Computed values

* β-Si3N4, V_N^{×} (site 2 of 2), 28-atom cell: WC calculated largest gap near EF 2.174 eV, calculated HOMO-LUMO gap 0.000 eV [lab value: undoped Si3N4 (γ, spinel, Fd-3m): band gap 5.05 eV]
* monoclinic indium aluminum nitride InAlN2 (Cm), In_i^{×}, 36-atom cell, from the pure elements: DFT (PBE) ΔEf 7.65 eV
* monoclinic SnGe3Si2N8 (Pm), Al_Ge (site 3 of 3), 1 in 6: DFT (PBEsol) (remark: doubtful) cell spin magnetic moment 0.267 μB, maximum spin magnetic moment on a single atom 0.082 μB
* CdZn5S3Se3 (P3m1): r2SCAN meta-GGA formation energy -0.86 eV per atom
* monoclinic intermetallic AgPdZn2 (P2/m): DFT (PBEsol) theoretical density 9.751 g/cm3, average nearest-neighbor distance 2.658 Å, average distance from Ag to its 12 nearest neighbors 2.755 Å, average distance from Pd to its 12 nearest neighbors 2.755 Å
* hexagonal molybdenum niobium telluride MoNbTe4 (P-6m2), vanadium substituting for Mo, 1 in 4: rev-vdW-DF2 ΔE_sub -0.03 eV
* orthorhombic ZrHfBa2SO5 (Imma): DFT (PBE) average distance from S to its 2 nearest neighbors 2.583 Å
* PbCdSSe (P63mc), (10-10) surface, 7.1 Å film: r2SCAN meta-GGA IP 5.52 eV
* orthorhombic C (Fmmm), N_C, 1 in 48: PBE+rVV10L (remark: doubtful) cell spin magnetic moment 0.222 μB, maximum spin magnetic moment on a single atom 0.019 μB
* trigonal tantalum niobium carbide Ta2NbC3 (P-3m1), (10-10) face, 5.5 Å film: r2SCAN meta-GGA calculated VBM–CBM gap 0.00 eV
* monoclinic yttrium scandium aluminum nitride YScAl4N6 (Cm): r2SCAN meta-GGA directional harmonic mean hole mass ⟨1/mh*⟩⁻¹ 1.434 m_0
* orthorhombic Na2GeS3 (Cmc21): DFT (PBE) formation energy -0.84 eV per atom
* δ-WN (P-6m2): DFT (PBEsol) volume 10.1 Å³ per atom [lab value: volume 10.23 Å³/atom (diffraction)]
* hexagonal molybdenum nitride MoN (P63/mmc), (10-10) face, 5.0 Å film: DFT (PBE) density of states N(E) averaged over approximately EF ± 0.2 eV 0.535 states/eV per atom
* Cd2Bi2O4BrCl (Pm): r2SCAN+D3(BJ)-ATM volume 19.4 Å³ per atom
* MgZnCl4 (C2/m), sheet, 1 layer: HSE06@PBE CBM depth below vacuum 2.90 eV